Computed values

According to GGA-PBEsol, tetragonal YbPd2Pb2 (I4/mmm) (at 4.5 GPa) has a dilatation ΔV/V of -5.367 %.

In experiments on unstrained InAs (F-43m), the volume is 27.79 Å³/atom (diffraction). According to GGA-PBE, zincblende InAs (+0.75% uniaxial strain along [111]) has a V/N of 30.0 Å3/atom.

According to DFT-LDA, orthorhombic GeS (Pnma) has a CBM effective mass of 0.25 m_e.

At the RPBE level, Zr3VN4 (Pm-3m) (+0.5% biaxial strain in the (001) plane) shows a net spin moment of 0.00 μB/atom.

At the GGA-PBE level, orthorhombic BAlNSb (Pmc2_1) shows a V/N of 18.5 Å3/atom.

At the GGA-PBEsol level, a 2D sheet of ScSbSeTe2 shows a formation enthalpy of -0.71 eV per atom.

According to DFT-LDA, cubic CsMnF3 (Pm-3m) (remark: not the ground state) has a net spin moment of 1.00 μB/atom.

At the GGA-PBEsol level, AgCu2Al (Imm2) (-2.4% uniaxial strain along [001], other dimensions held) shows a nearest-neighbor distance averaged over all atoms of 2.596 Å, a smallest first-neighbour distance of silver of 2.636 Å and a longest Ag–neighbour distance in the first coordination sphere of 2.778 Å.

According to B3LYP, tetragonal HfTeF2 (P4/mmm) (+2% biaxial strain in the (001) plane) has a theoretical minimum direct energy gap of 1.116 eV.

According to GGA-PBEsol, SnGeTe2 (R-3m) (+1.2% biaxial strain in the (0001) plane) has a V/N of 28.7 Å3/atom.

At the PW91 level, fcc Nb shows a N(E) within ~0.2 eV of EF of 1.498 states/eV per atom and an avg. Fermi velocity vF of 5.166 10⁵ m/s.

According to MACE-MPA-0 (machine-learned potential), rhombohedral Cr2AlVSe6 (R3) has a lowest Γ-point phonon frequency excluding acoustic modes (imaginary reported as negative) of 106.3 1/cm.

According to GGA-PBEsol, hexagonal LaH2F (P6/mmm) (-2% uniaxial strain along [11-20]) has a V/N of 16.9 Å3/atom.

Experiment gives LiAuS (Fddd) a volume of 18.69 Å³/atom (153 K, diffraction). At the DFT-LDA level, orthorhombic LiAuS (Fddd) shows a V/N of 17.5 Å3/atom.

When HgS (cinnabar) is measured, the bulk modulus is 19.4 GPa (isothermal, powder XRD). According to PET-OMat-S+D3(BJ) (machine-learned potential), β-HgS (F-43m) has a K0 of 56 GPa.

According to optB88-vdW, hexagonal Fe2Si (P6_3/mmc) (at 1.5 GPa) has a theoretical energy band gap of 0.00 eV.

At the GGA-PBEsol level, hexagonal CsSb (P6_3/mmc) shows a N(E) within ~0.2 eV of EF of 4.089 states/eV per atom, an avg. Fermi velocity vF of 1.099 10⁵ m/s and an energy difference ΔE with respect to the P212121 phase of 1093 meV/atom.

According to r²SCAN, WN (P63/mmc) has a N(E) within ~0.2 eV of EF of 0.389 states/eV per atom and an avg. Fermi velocity vF of 8.295 10⁵ m/s.

At the GGA-PBEsol level, monoclinic ordered W0.75Mo0.25Si2 (C2/m) shows a formation enthalpy of -0.49 eV per atom.

At the DFT-LDA level, Ti (P6/mmm) shows a product of resistivity and electron mean free path in the ab plane of 11.40 10⁻¹⁶ Ω m², a c-axis resistivity–mean free path product of 12.70 10⁻¹⁶ Ω m² and an energy with respect to the hexagonal close-packed structure of -24.21 meV/atom.

At the GGA-PBEsol level, orthorhombic Hf2Zr2TiN5 (Immm) (-3% biaxial strain in the (010) plane) shows a V/N of 10.7 Å3/atom.

At the MEAM (force field) level, tetragonal Co4NiAl5 (P4/m) (-2.4% biaxial strain in the (001) plane) shows a strain energy per atom of 11.52 meV/atom and an average in-plane stress (tensile positive) of -6.796 GPa.

According to r²SCAN, spinel MnIn2O4 (remark: without LO-TO splitting) has an ω_max(Γ) of 582 1/cm.

According to GGA-PBEsol, rhombohedral LiAgTa2O6 (R3) (-0.5% biaxial strain in the (0001) plane) has a theoretical energy band gap of 2.15 eV.

At the GGA-PBEsol level, orthorhombic ZnIn2S4 (Aem2) shows a formation enthalpy of -0.64 eV per atom.

At the rVV10 level, trigonal ScGe2SbSe5 (P3m1) shows a formation enthalpy of -0.64 eV per atom.

At the DFT-LDA level, orthorhombic Cu2Nb3S6Te (Amm2) shows a formation enthalpy of -0.99 eV per atom.

At the GGA-PBE level, monoclinic Bi3Ge (Cm) shows a N(E) within ~0.2 eV of EF of 0.550 states/eV per atom.

According to SCAN, hexagonal ordered W0.5Mo0.5B2 (P6_3mc) (remark: doubtful: it includes the strain energy of another functional's geometry) has an energy measured from that of the P-3m1 ordering with an unlike-pair fraction of 14% of -0.569 meV/atom.

According to rVV10, trigonal PbSi2CGe2 (P3m1) (+1.6% biaxial strain in the (0001) plane) has a V/N of 20.2 Å3/atom.

According to PBE+U, Tl2Ni2O3F2 (C2/m) has an a-axis lattice constant of 11.10 Å, a b of 8.151 Å, a lattice parameter c of 5.868 Å and an angle between the a and c axes of the conventional cell of 96.10 °.

According to AM05, TiPdTe2S2 (P2/m) (remark: doubtful: it includes the strain energy of another functional's geometry) has a formation enthalpy of -0.51 eV per atom.